Simulation summary

Within r²SCAN, Mn2LiN3 (Cmc21, No. 36) is found to have a density of 4.05 g/cm³, an energy above competing phases of 134 meV/atom, a cohesive energy of 4.16 eV/atom and a states at Fermi level of 0.23 per eV per atom.

LiGaO2 (P4/nmm) was studied in r²SCAN, where its magnetic moment equals 0.00 μB/atom.

half-Heusler PdZrGe (F-43m, No. 216) was studied in r²SCAN, where its relative energy of the ZrBeSi-type form equals 83 meV per atom.

Within r²SCAN, GaSr3N3 (P63/m, No. 176) is found to have a bulk modulus of 67 GPa.

Sr3PN (Pm-3m) was studied in HSE, where its calculated least direct gap equals 1.33 eV.

AlCo3Fe2 (Cmmm, No. 65) was studied in r²SCAN, where its shear modulus equals 123 GPa and its Young's modulus equals 307 GPa.

Within r²SCAN, Ga8Ag3Er3 (Immm, No. 71) is found to have a bulk modulus of 92 GPa.

a (11-1)-oriented Al2Cu2Te3Se surface (C2, No. 5) was studied in r2SCAN+rVV10, where its surface energy equals 0.53 J/m2.

ScNaSi2O6 (C2/c, No. 15) was studied in r²SCAN, where its magnetic moment equals 0.00 μB/atom.

Ga4Eu (I4/mmm, No. 139) was studied in the RPA on the volume (on r2SCAN's orbitals), where its volume by the RPA equals 20.08 Å³ per atom. When it is measured, the volume is 20.94 Å³/atom (diffraction).

Within r²SCAN, AuSb (Fm-3m) is found to have a volume of 23.1 Å³/atom.

Within r2SCAN+U, Li3Zn3Ti6O16 (P21) is found to have a calculated band gap of 0.72 eV.

N-phase NbNaO3 was studied in HSE06, with r2SCAN's spin-orbit correction, where its calculated band gap in the cell equals 4.27 eV. When NbNaO3 (Pbcm) is measured, the band gap is 3.4 eV (approximate typical value).

Within GW (G0W0@r2SCAN), NbBa2O3N (Cmcm, No. 63) is found to have a calculated band gap of 1.68 eV.

Li4Mo3O8 (C2) was studied in r2SCAN+U, where its volume equals 10.8 Å³/atom.

AlNiV (Cmcm, No. 63) was studied in r²SCAN, where its volume equals 12.4 Å³/atom.

Within r²SCAN, Ti3Pd2 (I4/mmm) is found to have a volume of 15.8 Å³/atom.

a (010)-oriented ZnZr4O2 surface (Cmcm, No. 63) was studied in r²SCAN, where its surface energy equals 1.62 J/m2.

Within G0W0@r2SCAN (with r2SCAN's spin-orbit coupling added), CuPt-ordered InGaP2 (R3m) is found to have a calculated least direct gap by G0W0 with spin-orbit coupling of 1.61 eV and a calculated excess of the least direct gap over the band gap by G0W0 with spin-orbit coupling of 0.00 eV.

a (211)-oriented Heusler TiCo2Si surface was studied in r²SCAN, where its surface energy equals 2.79 J/m2.

TaWO5 (C2/c) was studied in r2SCAN+U, where its volume equals 12.2 Å³/atom.

CuPt-ordered AlGaAs2 (R3m, No. 160) was studied in HSE, where its bulk modulus in HSE06 equals 74.2 GPa, its shear modulus in HSE06 equals 46 GPa and its Young's modulus in HSE06 equals 114 GPa.

Within r²SCAN, WSrN3 (P21/c, No. 14) is found to have a volume of 17.6 Å³/atom.

BaAuO2 (C2/m) was studied in HSE, where its Young's modulus in HSE06 equals 76 GPa, its shear modulus in HSE06 equals 28 GPa and its bulk modulus equals 80.1 GPa.